Compound & Symmetry & System & Theory & Remark & Result & measured \\
\hline
Y3ScGa2N6 & Pmmm & on the lattice of Y3ScIn2N6 & r2SCAN meta-GGA & - & mean density of states in a window of roughly ±0.4 eV centred on EF 0.079 states/eV per atom & - \\
trigonal MgPb2Se3 & P-3m1 & - & DFT (PBE) & - & volume 27.0 Å³/atom & - \\
orthorhombic AlAgMo3Nb3 & Pmm2 & uniaxial strain ∥ [010]: -1.2% & r2SCAN meta-GGA & - & maximum distance from Mo to its first-shell neighbors 3.174 Å; average strain perpendicular to the loading direction 0.304 % & - \\
LaCoS3 & R3m & at 4.5 GPa & DFT (PBE) & - & lattice constant a 6.292 Å; unit-cell parameter c 7.718 Å; density 5.536 g/cc; average nearest-neighbour interatomic distance 2.334 Å; average Co-site bond length (6 nearest neighbors) 2.257 Å & - \\
tetragonal Y2Ba3O5F2 & I4/mmm & - & DFT (PBEsol) & - & volume 17.8 Å³/atom & - \\
orthorhombic PbAg2PBr & Cmmm & cell parameters taken from K2PbPBr & DFT-LDA & doubtful & mean density of states in a window of roughly ±0.2 eV centred on EF 0.482 states/eV per atom & - \\
rock-salt InN & - & ε_biax = -1.5% in the (001) plane & DFT (PBEsol) & - & volume 12.3 Å³/atom & unstrained InN (P63mc): volume 15.39 Å³/atom (diffraction) \\
tetragonal AgCuCl2 & P-4m2 & - & DFT (PBEsol) & doubtful: the gap is so narrow that the bands may be inverted & directional harmonic mean hole mass ⟨1/mh*⟩⁻¹ 0.538 mₑ & - \\